DFT results

MACE-MPA-0 (machine-learned potential) predicts that KLaHf2Se6 (P4/mmm) has a formation energy from the elements of -1.37 eV per atom.
DFT-r2SCAN gives ordered Cd0.5Zn0.5S0.5Se0.5 (P3m1) (+0.75% biaxial strain in the (0001) plane) an a-axis length of 4.090 Å, a c lattice constant of 13.39 Å, a volumetric mass density of 4.943 g/cm³, a mean nearest-neighbour distance of 2.460 Å, a d_min(Zn–first shell) of 2.329 Å and a distance from Zn to its farthest first-shell neighbor of 2.487 Å.
LAK predicts that PdPt2NiSi4 (Pm) (at 4 GPa) has an electronic density of states near the Fermi level (within about 0.2 eV) of 0.249 states/eV per atom.
MACE-MPA-0 (machine-learned potential) gives ordered PbS0.5Se0.5 (R-3m) (+1.5% shear strain between [1-100] and [0001]) (remark: without LO-TO splitting) a highest phonon wavenumber at q = 0 (without LO–TO splitting) of 180 1/cm.
DFT-PBEsol predicts that a sheet of PbSeO3 (+1.5% biaxial strain in its plane) has an electron effective mass m* of 1.02 m₀.
revPBE+SOC gives S (Pmma) an electronic density of states near the Fermi level (within about 0.4 eV) of 0.430 states/eV per atom.
DFT (LDA) gives ordered Ga0.5Al0.5P (P3m1) (+1.5% uniaxial strain along [0001]) an average volume per atom of 20.1 Å³/atom.
DFT-r2SCAN predicts that ordered Ge0.625Si0.375 (Pmm2) (+0.75% uniaxial strain along [100]) has an energy relative to the unstrained structure of 0.536 meV atom⁻¹ and a uniaxial normal stress (compression negative) of 1.133 GPa.
CHGNet 0.3.0 (machine-learned potential) gives YBaCuCrO5 (P4mm) a bulk modulus B_0 of 95 GPa.
PET-OMat-S (machine-learned potential) predicts that IrCo2Ni (P4/mmm) (remark: not the ground state) has an average volume per atom of 11.9 Å³/atom.
rSCAN gives ordered Ge0.2Si0.8C (Imm2) (on the lattice of SnSi4C5) a computed band-gap energy of 1.77 eV.
DFT-r2SCAN gives Zr3SiO8 (P-43m) (+2.4% uniaxial strain along [110]) an electron effective mass m* of 2.83 m₀.
PBE+D3(BJ) gives trigonal Se (P3221) (+0.5% biaxial strain in the (0001) plane) a strain perpendicular to the (0001) plane of -0.279 %.
PET-MAD-S 1.6+D3(BJ) (machine-learned potential) predicts that Sb2Te3 (R-3m) has an elastic stiffness c44 of 21.22 GPa.
DFT-r2SCAN gives HfTi2TaSi8 (Pm) a formation energy from the elements of -0.47 eV per atom.
MS2 predicts that Na2Ti2Sb2O (I4/mmm) (+2.4% biaxial strain in the (001) plane) has a net magnetic moment μ of 0.22 μ_B/atom.
PBE+D3(BJ) predicts that InGaP2 (P3m1) (+1% uniaxial strain along [11-20]) has an energy relative to the unstrained structure of 0.709 meV atom⁻¹ and a uniaxial normal stress (compression negative) of 0.962 GPa.
DFT-PBEsol gives InCu3O2 (R-3m) (+3.6% biaxial strain in the (0001) plane, other dimensions held) (remark: without LO-TO splitting) a highest phonon wavenumber at q = 0 (without LO–TO splitting) of 614 1/cm.
DFT-PBE predicts that Ti2W5 (Fmmm) (+1.5% uniaxial strain along [001], other dimensions held) has a computed band-gap energy of 0.00 eV.
DFT-PBEsol gives HoFe2Sn2 (I4/mmm) (on the lattice of HoRu2Sn2) an electronic density of states near the Fermi level (within about 0.2 eV) of 1.976 states/eV per atom, a degree of spin polarisation around E_F of -73.22 % and a highest spin moment of any atom of 3.504 μ_B.
DFT-r2SCAN gives AlYO3 (P3m1) a formation energy from the elements of -3.32 eV per atom. As measured, AlYO3 (perovskite, Pnma) has a formation enthalpy of -1813.4 kJ/mol (298 K).
DFT-PBEsol gives MgZn2O3 (Cm) (+3.6% biaxial strain in the (100) plane) an average volume per atom of 12.2 Å³/atom.
DFT-PBEsol predicts that MgZn3S4 (P3m1) (+1.5% biaxial strain in the (0001) plane, other dimensions held) has a mean nearest-neighbour distance of 2.350 Å, a d_min(Mg–first shell) of 2.415 Å and a distance from Mg to its farthest first-shell neighbor of 2.472 Å.
LAK predicts that PbSnNb2O6 (P4/mmm) (+2.4% biaxial strain in the (100) plane) has an electronic density of states near the Fermi level (within about 0.2 eV) of 0.432 states/eV per atom.
rev-vdW-DF2 predicts that ZnS (P6222) has a G_H of 39.73 GPa, a Young's modulus (Voigt–Reuss–Hill average) of 102.3 GPa, a Poisson's ratio from the Hill-averaged bulk and shear moduli of 0.287, a longitudinal wave velocity of the polycrystalline aggregate of 5.426 km/s, a S-wave velocity of the polycrystalline material of 2.966 km/s and an elastic Debye temperature θ_D of 376.4 K. As measured, ZnS (cubic, F-43m) has a Poisson's ratio of 0.31 (polycrystal, 293 K) and a Debye temperature of 330 K. As measured, ZnS (phase not stated) has a shear modulus of 33 GPa (ceramic, 293 K, polycrystal average computed from measured single-crystal data). As measured, ZnS (sphalerite, F-43m) has a longitudinal speed of sound of 5.38 km/s (isotropic polycrystal average) and a transverse speed of sound of 2.56 km/s. As measured, ZnS (zinc blende, F-43m) has a Young's modulus of 74.5 GPa.
BLYP gives Pb3Sn2S2Se3 (R-3m) a computed band-gap energy of 0.28 eV.
MACE-MPA-0+D3(BJ) (machine-learned potential) predicts that Ag2ZnSiSe4 (P1) has a S-wave velocity of the polycrystalline material of 1.465 km/s and an elastic Debye temperature θ_D of 172.0 K.
DFT-PBEsol predicts that CaSnO2 (P4mm) has an elastic stiffness c33 of 23.41 GPa and an elastic stiffness c44 of 2.69 GPa.
DFT-PBE predicts that Mo6GaAs (Pm-3) (-1% biaxial strain in the (001) plane) (remark: doubtful) has an electronic density of states near the Fermi level (within about 0.2 eV) of 0.459 states/eV per atom.
MACE-MPA-0 (machine-learned potential) gives LaFeO3 (R-3c) an average volume per atom of 12.6 Å³/atom. Measurements on LaFeO3 (Pnma) find a volume of 12.10 Å³/atom (50 K, diffraction).
DFT-PBE predicts that MgSnN2 (P3m1) (remark: doubtful) has an elastic stiffness c44 of 48.77 GPa, a Poisson's ratio from the Hill-averaged bulk and shear moduli of 0.287, a longitudinal wave velocity of the polycrystalline aggregate of 6.208 km/s, a S-wave velocity of the polycrystalline material of 3.393 km/s and an elastic Debye temperature θ_D of 462.6 K.
AM05 gives SrZrPt4 (F-43m) an electronic density of states near the Fermi level (within about 0.2 eV) of 0.478 states/eV per atom.